Computed values

Sc₂InAlN₄ (space group R-3m) | GGA-PBEsol | lattice parameter a: 3.142 Å | lattice constant c: 30.33 Å | theoretical density: 5.528 g/cm3 | mean nearest-neighbour (NN) spacing: 2.187 Å | shortest bond length from Al to its first coordination sphere: 2.134 Å | d_max from Al to its first coordination shell: 2.134 Å
KLiMg2As2 (space group P4mm) | GGA-PBEsol (remark: doubtful) | directionally averaged hole effective mass (harmonic mean): 0.558 mₑ
Ir2Cu2Ni (space group R-3m) | HSE06 | magnetization M: 0.20 μB per atom
NiZnAl (space group Imma) | r²SCAN | mean density of states in a window of roughly ±0.2 eV centred on E_F: 0.343 states/eV per atom
In₃AlAs₂Sb₂ (space group Cmm2), -1% uniaxial strain along [010] | r²SCAN (remark: without LO-TO splitting) | highest-frequency Γ mode without LO–TO splitting: 310 cm^-1
NbMn₄Cd (space group F-43m), on the lattice of NbMn4In | r²SCAN (remark: without LO-TO splitting) | highest-frequency Γ mode without LO–TO splitting: 391 cm^-1
baddeleyite-type TiO2 (space group P21/c) | HSE06 | lowest zone-center optical phonon frequency (negative if imaginary): 135.4 cm^-1
ScRhZn₂ (space group I4/mmm) | r²SCAN | product of resistivity and electron mean free path in the ab plane: 11.39 10⁻¹⁶ Ω m² | c-axis resistivity–mean free path product: 18.62 10⁻¹⁶ Ω m²
Li₂SiS₃ (space group Cmc2₁) | r²SCAN | theoretical density: 1.954 g/cm3 | mean nearest-neighbour (NN) spacing: 2.207 Å | lattice parameter a: 11.62 Å | cell length b: 6.760 Å | lattice constant c: 5.976 Å | average Li-site bond length (4 nearest neighbors): 2.450 Å; vs experimental value: density 1.97 g/cm³ (equilibrium orthorhombic, calculated from lattice parameters), a = 11.664, b = 6.735, c = 5.926 Å (300 K, powder X-ray diffraction, on the paper's own axes)
ordered Mg₀.₂₅Cd₀.₇₅Se (space group C2/m) | GGA-PBEsol | mean density of states in a window of roughly ±0.2 eV centred on E_F: 0.147 states/eV per atom
NaLi₂MoF₆ (space group R-3), +3% uniaxial strain along [0001], other dimensions held | mBJ | magnetization M: 0.30 μB per atom
TiWSi₂O₈ (space group Imm2) | GGA-PBEsol (remark: doubtful: two programs disagree under PBEsol) | mean density of states in a window of roughly ±0.4 eV centred on E_F: 0.289 states/eV per atom